| formula | space group | system | experimental value | method | remark | result |
|---|---|---|---|---|---|---|
| CaSb2 | P21/m | - | - | r2SCAN, for the best-conducting or the mean polarisation | above a zero of ε1 at 0.34 eV that is too damped to count | energy of the lowest-lying plasmon mode for the most conducting or the mean polarization 14.10 eV |
| BaCdPb3 | I4mm | - | - | r2SCAN, from the optical spectrum | - | plasma frequency of the Drude term 4.79 eV |
| Ca2Pd2Al | C2/c | - | - | r²SCAN | - | D_calc 4.91 g/cm^3; signed distance to the hull of all other phases (positive above) -43 meV atom⁻¹; E_coh per atom 3.98 eV/atom; Fermi-level density of states 0.29 per eV per atom |
| ThAsS | P4/nmm | - | - | r2SCAN+rVV10, from the optical spectrum | - | plasma frequency of the Drude term 5.38 eV |
| lithium trifluoroberyllate | Cc | - | - | HSE | - | calculated E_g (direct) 9.95 eV |
| tetragonal magnesium difluoride | - | - | - | GGA-PBEsol | - | total magnetic moment per atom 0.0 Bohr magnetons per atom |
| CaPbS2 | P4/mmm | - | - | vdW-DF-cx | - | enthalpy of formation -1.4 eV/atom |
| rutile titanium(IV) oxide | - | - | - | DD-r2SCANH | - | difference between the lowest direct and fundamental band gaps (E_dir − E_g) in DD-r2SCANH 0.00 eV |
| V2O5 | P4/n | - | V2O5 (orthorhombic layered (Pmmn)): optical gap 2.3 eV (single crystal, 300 K, transmission EELS) | PBE0 | - | calculated E_g 3.2 eV |
| Ba2ZnF6 | I4/mmm | - | - | r²SCAN | without LO-TO splitting | highest optical phonon frequency at Γ 474 cm⁻¹ |
| Zn2Pt3O8 | P2/m | temperature: 300 | - | Boltzmann equation in r2SCAN | - | directionally averaged lattice thermal conductivity κ_L at 300 K from the r2SCAN phonon BTE 24.69 W/(m·K); relative coherence contribution to the lattice thermal conductivity at 300 K (BTE, r2SCAN) 1 % |
| SmPO4 | P6222 | - | SmPO4 (P21/c): shear modulus 62 GPa (polycrystal), Young's modulus 160 GPa (polycrystal) | r²SCAN | - | shear modulus G 58 GPa; Young modulus 149 GPa |
| beta-gallium monosulfide | - | - | - | G0W0 with the Wannier-Mott model (from r2SCAN) | - | lowest zero-momentum exciton energy E_X (G0W0/BSE) 3.18 eV |
| LiTaRu2 | Fm-3m | - | - | PBEsol with the coupling to phonons | - | Sommerfeld constant γ 11.42 mJ/(mol K²) |
| RbI2O5F | Pc | - | - | r2SCAN+rVV10 | - | lowest zone-centre optical mode frequency 53 cm⁻¹; ω_max(Γ) with LO–TO splitting 872 cm⁻¹; mean polar phonon frequency 134 cm⁻¹ |
| BaCO3 | R-3c | - | - | r2SCAN+rVV10 | - | total magnetic moment per atom 0.0 Bohr magnetons per atom |
| matlockite (PbClF) | P4/nmm | - | - | r²SCAN | without LO-TO splitting | highest optical phonon frequency at Γ 293 cm⁻¹ |
| Li2AuP | Cmcm | - | - | r2SCAN+rVV10 | - | volume per atom 16 Å^3/atom |
| tetragonal Na3SbS4 | P-421c | - | volume 23.39 Å³/atom (diffraction) | r²SCAN | - | volume per atom 23 Å^3/atom |
| Ca2AsH | Cmcm | - | - | the Wannier-Mott model (on r2SCAN's masses and permittivity) | - | Wannier exciton Bohr radius a_X 19.8 Å; exciton binding energy E_b (Wannier–Mott model) 0.051 eV |
| Y3GaC | Pm-3m | - | - | r²SCAN | - | volume per atom 23 Å^3/atom |
| HgTaS2 | Pmc21 | - | - | r2SCAN+rVV10 | - | volume per atom 21 Å^3/atom |
| AlSiS4 | I-4 | - | - | r²SCAN | - | enthalpy of formation -0.7 eV/atom |
| zinc carbodiimide | R3m | - | ZnCN2 (I-42d): volume 13.16 Å³/atom (293 K, diffraction) | r²SCAN | - | volume per atom 12 Å^3/atom |
| lead scandium antimonate | R3 | - | - | r²SCAN | - | conduction-band effective mass 0.97 m_e |
| PbAu2(CN)4 | I4/mmm | - | - | r2SCAN, of the electrons alone | - | linear birefringence 0.054; refractive index n 2.332 |
| KAgSc2O4 | P-3m1 | - | - | an optimally tuned hybrid (PBE-based) | - | short-range HFX fraction α_SR (tuned) 27.0 %; spread of the Wannier function used for tuning 1.20 Å² |
| Rb2BaTa2O7 | I4/mmm | - | - | r²SCAN | - | total magnetic moment per atom 0.0 Bohr magnetons per atom |
| tetragonal scheelite bismuth orthovanadate | I41/a | - | - | r²SCAN | - | high-frequency dielectric constant 6.46; lowest zone-centre optical mode frequency 55 cm⁻¹; ω_max(Γ) with LO–TO splitting 887 cm⁻¹; mean polar phonon frequency 81 cm⁻¹ |
| Ba2IrO4 | I4/mmm | - | - | r2SCAN, for the best-conducting or the mean polarisation | - | energy of the lowest-lying plasmon mode for the most conducting or the mean polarization 1.30 eV |
| MgBeF4 | I-4 | - | - | HSE | - | calculated E_g 9.1 eV |
| PdIBr | I41 | - | - | r2SCAN+rVV10 | - | largest principal effective mass of holes 5.98 m_e; hole DOS mass 5.97 m_e; splitting between the top two valence bands at the VBM 0.66 eV; smallest separation ΔE_min to the next band for near-edge hole states 0.27 eV |